Simulation summary

| compound | space group | case | functional | remark | result | observed |
|---|---|---|---|---|---|---|
| Sb4AsTe4Br | #8 | - | MACE-MPA-0+D3(BJ) (machine-learned potential) | - | average volume per atom 30.6 Å^3/atom | - |
| gamma-Si2GeN4 | - | - | PBE+D3(BJ) | doubtful: it includes the strain energy of another functional's geometry | Si3N4–Ge3N4 mixing energy (Fd-3m endmembers as reference) -50.95 meV per atom | - |
| TiAu2 | I4/mmm | (001) surface, 4.2 Å film | PBEsol | - | magnetization M 0.33 μ_B/atom | - |
| cubic cadmium telluride | - | - | PBE | - | average volume per atom 36.3 Å^3/atom | volume 34.01 Å³/atom (diffraction) |
| tungsten dioxide (WO2) | #194 | ultrathin sheet, layer count 4 | PBE | - | ionization potential 6.21 eV | - |
| Zn2CdMgO4 | #156 | V_Mg^{0}, 32 atoms per supercell, pure elements as reference | PBEsol+D3(BJ) | doubtful: it includes the strain energy of another functional's geometry | formation energy E_f 8.79 eV | - |
| Cu3AgCl4 | P-43m | - | PET-OMAD-S (machine-learned potential) | - | frequency of the highest optical mode at Γ in the computed cell 242.8 1/cm; CuCl–AgCl mixing energy (F-43m endmembers as reference) 6.438 meV per atom | - |
| (100) ordered Ge0.5Si0.5O2 surface | #65 | d_slab = 9.2 Å | PBE | - | electron affinity (EA) 5.40 eV | - |
| (11-20) ordered In0.5Ga0.5As surface | #156 | d_slab = 4.2 Å | PBE | - | electron affinity (EA) 3.64 eV | - |
| (001) rock-salt indium(III) nitride surface | - | d_slab = 7.0 Å | PBEsol | - | work function φ 4.35 eV | - |
| Al4ScYN6 | #8 | Ge_N (site 2 of 4), on 1 of 18 sublattice sites | PBEsol | - | net spin magnetic moment per cell 0.998 μB; highest spin magnetic moment among all atomic sites 0.272 μB | - |
| AlCuNi | #156 | N_i^{0}, 27 atoms per supercell, pure elements as reference | PBEsol | - | formation energy E_f 0.56 eV | - |